HfMn2V in Fm-3m was studied in DFT-r2SCAN (remark: doubtful), where its elastic Debye temperature equals 256.2 K. CdBa4O5 in I4/mmm was studied in DFT-PBEsol, where its volume equals 19.5 Å³ per atom. Ru3LaSi2 in P6/mmm (+3% axial strain in the [0001] direction) was studied in MACE-MPA-0 (machine-learned potential), where its volume equals 17.0 Å³ per atom. As measured, unstrained Ru3LaSi2 (P63/m) has a volume of 16.55 Å³/atom (diffraction). Within MACE-MPA-0 (machine-learned potential), Al2InGa3As6 in P31m (+1.6% biaxial strain in the (0001) plane) is found to have a volume of 25.2 Å³ per atom. Nb2VScO8 in C222 was studied in WC, where its net magnetic moment equals 0.15 μB per atom. Within MACE-MPA-0 (machine-learned potential), TiO2 in P3_121 (+1.2% equibiaxial strain in (0001)) is found to have a volume of 20.0 Å³ per atom. In the lab, unstrained TiO2 (P42/mnm) shows a volume of 10.38 Å³/atom (diffraction). Within LDA+SOC, TaGe in F-43m is found to have a computed band gap of 0.00 eV. Mg10AlAs in Amm2 was studied in PBE+D3(BJ), where its density of states within about 0.4 eV of the Fermi level equals 0.389 states/eV per atom. Within DFT-PBEsol, Fe4HfSc in F-43m (-3% equibiaxial strain in (110)) (remark: doubtful) is found to have an energy relative to the unstrained cell of 24.40 meV/atom. TiHfLaKO6 in F-43m (2 GPa) was studied in PET-OMAD-S (machine-learned potential), where its volume equals 12.6 Å³ per atom. Within HSE06@PBE, ZnCdS2 in P3m1 (with the lattice vectors of CdZnSe2) is found to have a computed band gap of 2.01 eV. TiCuRbN2 in P-4m2 (-3% axial strain in the [100] direction) was studied in DFT-r2SCAN, where its lattice constant c equals 6.529 Å, its density equals 4.529 g/cm³, its mean distance to the nearest neighbour equals 2.180 Å, its shortest distance from Rb to its first shell of neighbours equals 2.905 Å, its longest distance from Rb to its first shell of neighbours equals 3.630 Å and its mean transverse strain equals 0.804 %. Within MS2, B1 HfN (remark: doubtful: it includes the strain energy of another functional's geometry) is found to have a formation energy of -1.77 eV per atom. Experiment gives it a formation enthalpy of -88.2 kcal/mol (B1, 298 K). LuLaO3 in P3m1 ((0001) biaxial strain, ε_∥ = +1.5%, ε_⊥ = 0) was studied in DFT-PBE, where its energy relative to the unstrained cell equals 6.362 meV/atom and its mean in-plane stress, positive in tension equals 4.789 GPa. Within RPBE, an ultrathin sheet of Zr2Hf3S10 (uniaxial Δa/a_0 = +1%, with a the shortest lattice vector) is found to have a hole mass (harmonic mean over directions) of 0.266 m_e. Within DFT-PBEsol, T2-Al2MgC2 in P-3m1 (-2.4% equibiaxial strain in (11-20)) is found to have a lattice constant a of 3.323 Å, a lattice constant c of 5.633 Å, a density of 3.099 g/cm³, a mean distance to the nearest neighbour of 2.067 Å, a shortest distance from C to its first shell of neighbours of 1.982 Å and a longest distance from C to its first shell of neighbours of 2.164 Å. When unstrained Al2MgC2 (P-3m1) is measured, a = 3.377, c = 5.807 Å (single crystal, single-crystal X-ray diffraction).